DFT results

Calculations on demicheleite-(I) (BiSI) in Pnma with HSE06+D3 yield a cell length a of 8.318 Å, a unit cell dimension b of 4.122 Å and a lattice constant c of 10.015 Å. Measurements on it find a = 8.513, b = 4.176, c = 10.262 Å (powder X-ray diffraction, on the paper's own axes).
With rev-vdW-DF2, we obtain for Nb2CAs MAX phase a compression modulus of 212 GPa. As measured, it has a bulk modulus of 224 GPa (MAX phase).
With DD-RSH-CAM with spin-orbit coupling, we obtain for inverse spinel MgIn2S4 in Imma (r2SCAN-optimized structure) a computed bandgap of 2.38 eV.
Calculations on Tl2Hg3S4 in C2/c with vdW-DF-cx yield a cell length a of 11.483 Å, a unit cell dimension b of 6.731 Å, a lattice constant c of 12.918 Å and a ∠(a, c) of 115.27 °.
Calculations on Ba3InS4Cl in I4/mcm with r2SCAN+rVV10 yield a cell length a of 8.335 Å and a lattice constant c of 14.435 Å. In experiments on it, a = 8.361, c = 14.381 Å (296 K, diffraction).
Calculations on RbPb2Br5 in I4/mcm with PBE0 yield a mean atomic volume of 34.4 Å³/atom. As measured, it has a volume of 32.05 Å³/atom (diffraction).
With MS2, we obtain for CdCl2-type CoCl2 an enthalpy of formation of -0.92 eV/atom. Measurements on CoCl2 (R-3m) find a formation enthalpy of -312.5 kJ/mol, or -1.08 eV/atom (hexagonal, 298 K).
Calculations on CsIO3 in R3m with r²SCAN yield a cohesion energy of 3.11 eV/atom.
With PBE0, we obtain for HgTe in F-43m (remark: without LO-TO splitting) a maximum zone-center phonon frequency (no LO-TO splitting) of 100 cm⁻¹. When HgTe (zinc blende, F-43m) is measured, the highest zone-centre phonon is 116 cm⁻¹ (film, 1.5 K, resonant Raman scattering).
Calculations on CsGdCdSe3 in Cmcm with LAK yield an enthalpy of formation of -1.55 eV/atom.
With PBE+D3, we obtain for half-Heusler DyNiSb an enthalpy of formation of -0.95 eV/atom.
Calculations on geikielite (MgTiO3) in R-3 with vdW-DF3-opt2 yield a G_iso of 89.7 GPa, a polycrystalline Young's modulus E of 229 GPa, an aggregate Poisson's ratio of 0.276, an elastic stiffness constant C11 of 326 GPa, an elastic stiffness constant C12 of 138 GPa and an elastic stiffness constant C13 of 88.8 GPa.
Calculations on SiB6 in Pm-3m with AM05 yield a computed minimum direct band gap of 0.57 eV. In the lab, SiB6 (Pnnm) shows a band gap of 0.5 eV (approximate).
Calculations on AlN with HSE yield a static dielectric constant ε0 of 8.2. Experimentally, it has a static permittivity of 8.8 (wurtzite).
Calculations on Mn3Si in Fm-3m with LDA yield a cell length a of 5.492 Å. Experiment gives it a = 5.722 Å (BiF3 type, superstructure cell).
With B3LYP, we obtain for Ruddlesden-Popper Ba3Zr2S7 in P42/mnm a computed bandgap of 2.11 eV. When it is measured, the band gap is 1.28 eV (single crystal, 295 K, photoluminescence peak).